Calculated properties

formula, space group, case, experiment, theory, remark, result
monoclinic Al5InAs6, "Cm, #8", "(010) slab, 6.1 Å thick film", -, PBE, -, electron affinity χ 5.00 eV
W3MoS4Se4, Pmm2, "neutral W-on-S antisite (next to 1 Mo and 2 W), 24-atom cell", -, HSE06, -, calculated energy of the lowest unoccupied state relative to the highest occupied state 0.706 eV; total spin moment ms of the cell 2 μB; highest spin moment of any atom 1.811 μB
hexagonal Pd6Si2Ge, "P-6, #174", -, -, r²SCAN, doubtful: it includes the strain energy of another functional's geometry, formation energy referenced to the P-62m phases of Pd2Ge and Pd2Si -15.25 meV atom⁻¹
HfCoNiSi2, C2/m, -, -, PBEsol, -, formation energy -0.82 eV per atom
Al2InGa3As6, Cm, -, -, PBEsol, -, CBM effective mass 0.04 m_0
trigonal AlScInN3, "P3m1, #156", "neutral Al monovacancy, 24-atom supercell", -, AM05, "doubtful: the moment doesn't fit the electron count, so bands are partly filled on this k-mesh", total spin moment ms of the cell 1.279 μB; highest spin moment of any atom 0.338 μB
monoclinic In2Al2N3As, "Cm, #8", "(010) slab, 5.3 Å thick film", -, LDA, doubtful: it includes the strain energy of another functional's geometry, E_surf 1.19 J m-2
trigonal AgAuCuSn, "P3m1, #156", "(11-20) slab, 4.2 Å thick film", -, PBEsol, -, work function φ 4.44 eV
orthorhombic Cu2InAl3, "Fmm2, #42", "(110) slab, 6.6 Å thick film", -, PW91, doubtful: it includes the strain energy of another functional's geometry, E_surf 0.95 J m-2
Cu2O, Pn-3m, "Co substituting for Cu, 1 in 16", -, PBEsol, -, total spin moment ms of the cell 2 μB; highest spin moment of any atom 1.676 μB
hcp Ag, -, -, "a = 2.93, c = 4.79 Å (diffraction); Ag (Fm-3m): density = 10524 kg/m³ (293 K, purest)", PBE, -, unit-cell edge length a 2.937 angstrom; c-axis length 4.783 angstrom; mass density 10.03 g cm⁻³; average distance from each atom to its closest neighbor 2.931 angstrom; shortest nearest-neighbor distance 2.931 angstrom
rhombohedral ZnSiN2, "R3m, #160", "(11-20) slab, 9.3 Å thick film", -, PBE, -, electron affinity χ 4.26 eV
trigonal Sn3SiGeC3, "P3m1, #156", "two-dimensional (2D) nanosheet, 1 layer thick", -, revPBE, doubtful: it includes the strain energy of another functional's geometry, cleaving energy 0.07 J m-2
WRuN, P4/nmm, -, -, PBEsol, -, lowest q = 0 optical phonon frequency ν_opt (minus sign if imaginary) 82.90 cm⁻¹
orthorhombic HfZrTi2N4, "Pmm2, #25", "neutral Hf monovacancy, 32-site supercell, all Δμ = 0 relative to the elemental phases", -, PET-OMat-S (machine-learned potential), -, energy of formation 3.56 eV
orthorhombic BaSrSi2N4, "Cmc2_1, #36", -, -, PBE, doubtful: it includes the strain energy of another functional's geometry, formation energy -1.16 eV per atom
zircon-type HfSiO4, -, "(110) slab, 4.7 Å thick film", -, PBE, -, ionisation energy 7.83 eV
trigonal Al3GaN2P2, "P3m1, #156", -, -, PBE, doubtful: it includes the strain energy of another functional's geometry, formation energy referenced to the P3m1 phases of Al2NP and Ga2NP 27.91 meV atom⁻¹
rhombohedral LiAgCl2, "R-3m, #166", "(11-20) slab, 3.7 Å thick film", -, PET-MAD-S 1.6 (machine-learned potential), -, E_surf 0.22 J m-2
wurtzite AlN, P63mc, -, "band gap = 6.2 eV (adamantine, 300 K)", HSE06@PBE, -, calculated Eg 5.62 eV
Sc3SbTe6, -, sheet, -, PBE, -, formation energy -0.91 eV per atom
tetragonal LaPd2Sb2, "P4/nmm, #129", "(100) slab, 9.3 Å thick film", -, r²SCAN, doubtful: it includes the strain energy of another functional's geometry, E_surf 0.77 J m-2
monoclinic AgAl5, "C2/m, #12", -, -, MACE-MPA-0 (machine-learned potential), -, volume 16.6 Å^3/atom
orthorhombic NiSi, "Pmmn, #59", "(010) slab, 8.1 Å thick film", NiSi (Pnma): work function = 4.7 eV, r²SCAN, -, work function φ 4.95 eV